compound	symmetry	measured	method	remark	result
orthorhombic CaCoLu$_4$O$_8$	Pmc2$_1$	-	r²SCAN+U	the magnetic order is undecided	maximum local moment m$_{max}$ 2.55 Bohr magnetons; saturation magnetisation μ_0M_s 0.20 T; magnetic energy difference ΔE = E$_{other}$ − E$_{FM}$ (lowest-energy other order) 0.0 meV per magnetic atom
orthorhombic F$_6$FeMgRb	Imma	-	r²SCAN+U	-	maximum local moment m$_{max}$ 4.08 Bohr magnetons; saturation magnetisation μ_0M_s 0.00 T; magnetic energy difference ΔE = E$_{other}$ − E$_{FM}$ (lowest-energy other order) -32.3 meV per magnetic atom
triclinic Cu$_2$Fe$_5$S$_8$	P1	-	r²SCAN	-	maximum local moment m$_{max}$ 3.36 Bohr magnetons; saturation magnetisation μ_0M_s 0.16 T; magnetic energy difference ΔE = E$_{other}$ − E$_{FM}$ (lowest-energy other order) -418 meV per magnetic atom
cubic Co$_2$Nb$_3$Si	Fd$\bar{3}$m	-	r²SCAN	the magnetic order is undecided	maximum local moment m$_{max}$ 1.22 Bohr magnetons; saturation magnetisation μ_0M_s 0.32 T; abs((N_↑ − N_↓)/(N_↑ + N_↓)) at E$_F$ 23 %
orthorhombic Fe$_2$O$_5$Sr$_2$	Pmmm	Fe2O5Sr2 (Pnma): ordered moment = 4.5 μB (for Fe, 77 K)	r²SCAN	-	maximum local moment m$_{max}$ 3.49 Bohr magnetons; saturation magnetisation μ_0M_s 0.00 T; abs((N_↑ − N_↓)/(N_↑ + N_↓)) at E$_F$ 0.0 %; magnetic energy difference ΔE = E$_{other}$ − E$_{FM}$ (lowest-energy other order) -7.9 meV per magnetic atom
tetragonal CrMn	P4/nmm	-	r²SCAN	-	maximum local moment m$_{max}$ 3.72 Bohr magnetons; saturation magnetisation μ_0M_s 0.00 T; abs((N_↑ − N_↓)/(N_↑ + N_↓)) at E$_F$ 0.0 %
monoclinic CaNi$_2$O$_6$Pt	C2	-	r²SCAN	the magnetic order is undecided	maximum local moment m$_{max}$ 0.90 Bohr magnetons; saturation magnetisation μ_0M_s 0.00 T; magnetic energy difference ΔE = E$_{other}$ − E$_{FM}$ (lowest-energy other order) -0.3 meV per magnetic atom
rhombohedral ordered EuGa$_{0.5}$Al$_{1.5}$	R$\bar{3}$m	-	r²SCAN	-	maximum local moment m$_{max}$ 6.84 Bohr magnetons; saturation magnetisation μ_0M_s 0.00 T; abs((N_↑ − N_↓)/(N_↑ + N_↓)) at E$_F$ 0.0 %; magnetic energy difference ΔE = E$_{other}$ − E$_{FM}$ (lowest-energy other order) -7 meV per magnetic atom
triclinic Ag$_3$F$_{12}$K$_5$	P$\bar{1}$	-	r²SCAN	-	maximum local moment m$_{max}$ 0.93 Bohr magnetons; saturation magnetisation μ_0M_s 0.00 T
double perovskite Ca$_2$CrO$_6$Sb	-	ordered moment = 2.564 μB (for Cr, 2 K, neutron powder diffraction), saturation moment per atom = 0.236 μB (powder, 5 K, magnetometry)	r²SCAN+U	-	maximum local moment m$_{max}$ 2.44 Bohr magnetons; saturation magnetisation μ_0M_s 0.30 T; magnetic energy difference ΔE = E$_{other}$ − E$_{FM}$ (lowest-energy other order) 2 meV per magnetic atom
tetragonal CuMnNaS$_2$	P4/nmm	-	r²SCAN	-	maximum local moment m$_{max}$ 3.73 Bohr magnetons; saturation magnetisation μ_0M_s 0.00 T; abs((N_↑ − N_↓)/(N_↑ + N_↓)) at E$_F$ 0.0 %; magnetic energy difference ΔE = E$_{other}$ − E$_{FM}$ (lowest-energy other order) -463 meV per magnetic atom
monoclinic barium vanadium sulfide (BaVS$_3$)	C2/c	-	r²SCAN	-	maximum local moment m$_{max}$ 1.68 Bohr magnetons; saturation magnetisation μ_0M_s 0.00 T; magnetic energy difference ΔE = E$_{other}$ − E$_{FM}$ (lowest-energy other order) -3 meV per magnetic atom
Na2AgPbF8	P4	-	r²SCAN	-	maximum local moment m$_{max}$ 0.58 Bohr magnetons; saturation magnetisation μ_0M_s 0.00 T; magnetic energy difference ΔE = E$_{other}$ − E$_{FM}$ (lowest-energy other order) -11 meV per magnetic atom
tetragonal CuLi$_2$O$_4$Si	I$\bar{4}$2m	-	PBE	-	maximum local moment m$_{max}$ 0.56 Bohr magnetons; saturation magnetisation μ_0M_s 0.00 T; magnetic energy difference ΔE = E$_{other}$ − E$_{FM}$ (lowest-energy other order) -5 meV per magnetic atom
tetragonal La$_2$O$_3$Se$_2$Ti$_2$	I4/mmm	-	r²SCAN	-	maximum local moment m$_{max}$ 0.85 Bohr magnetons; saturation magnetisation μ_0M_s 0.00 T; abs((N_↑ − N_↓)/(N_↑ + N_↓)) at E$_F$ 0.0 %; magnetic energy difference ΔE = E$_{other}$ − E$_{FM}$ (lowest-energy other order) -100.6 meV per magnetic atom
tetragonal As$_2$Fe$_4$Th	P4$_2$/mnm	-	r²SCAN	-	maximum local moment m$_{max}$ 2.76 Bohr magnetons; saturation magnetisation μ_0M_s 1.06 T; abs((N_↑ − N_↓)/(N_↑ + N_↓)) at E$_F$ 50 %; magnetic energy difference ΔE = E$_{other}$ − E$_{FM}$ (lowest-energy other order) 55 meV per magnetic atom
ZrCuSiAs-type AsLaMnO	P4/nmm	ordered moment = 3.34 μB (ZrCuSiAs type, for Mn, neutron scattering)	r²SCAN	-	maximum local moment m$_{max}$ 3.91 Bohr magnetons; saturation magnetisation μ_0M_s 0.00 T; magnetic energy difference ΔE = E$_{other}$ − E$_{FM}$ (lowest-energy other order) -475 meV per magnetic atom
Ta3Ni3BP2	P-62m	-	r²SCAN	the magnetic order is undecided	maximum local moment m$_{max}$ 0.08 Bohr magnetons; saturation magnetisation μ_0M_s 0.05 T; abs((N_↑ − N_↓)/(N_↑ + N_↓)) at E$_F$ 21 %; magnetic energy difference ΔE = E$_{other}$ − E$_{FM}$ (lowest-energy other order) 1 meV per magnetic atom
trigonal CrO$_8$S$_2$Tl	P$\bar{3}$m1	-	r²SCAN	-	maximum local moment m$_{max}$ 2.38 Bohr magnetons; saturation magnetisation μ_0M_s 0.00 T; magnetic energy difference ΔE = E$_{other}$ − E$_{FM}$ (lowest-energy other order) -14.7 meV per magnetic atom
rhombohedral La$_2$LiNiO$_6$	R$\bar{3}$	-	PBEsol	-	maximum local moment m$_{max}$ 0.20 Bohr magnetons; saturation magnetisation μ_0M_s 0.11 T; abs((N_↑ − N_↓)/(N_↑ + N_↓)) at E$_F$ 80 %; magnetic energy difference ΔE = E$_{other}$ − E$_{FM}$ (lowest-energy other order) 19 meV per magnetic atom
triclinic FeNa$_4$O$_5$	P$\bar{1}$	-	r²SCAN+U	-	maximum local moment m$_{max}$ 2.44 Bohr magnetons; saturation magnetisation μ_0M_s 0.00 T; magnetic energy difference ΔE = E$_{other}$ − E$_{FM}$ (lowest-energy other order) -8.8 meV per magnetic atom
orthorhombic CrO$_4$Pd	Imma	-	r²SCAN	-	maximum local moment m$_{max}$ 1.10 Bohr magnetons; saturation magnetisation μ_0M_s 0.00 T; magnetic energy difference ΔE = E$_{other}$ − E$_{FM}$ (lowest-energy other order) -53.8 meV per magnetic atom
W2FeBe3	P63/mmc	-	PBE	-	maximum local moment m$_{max}$ 1.23 Bohr magnetons; saturation magnetisation μ_0M_s 0.00 T; abs((N_↑ − N_↓)/(N_↑ + N_↓)) at E$_F$ 0.0 %; magnetic energy difference ΔE = E$_{other}$ − E$_{FM}$ (lowest-energy other order) -34.7 meV per magnetic atom
tetragonal Mn$_2$O$_{11}$Sr$_7$	I4/mmm	-	r²SCAN	-	maximum local moment m$_{max}$ 2.38 Bohr magnetons; saturation magnetisation μ_0M_s 0.00 T; magnetic energy difference ΔE = E$_{other}$ − E$_{FM}$ (lowest-energy other order) -97 meV per magnetic atom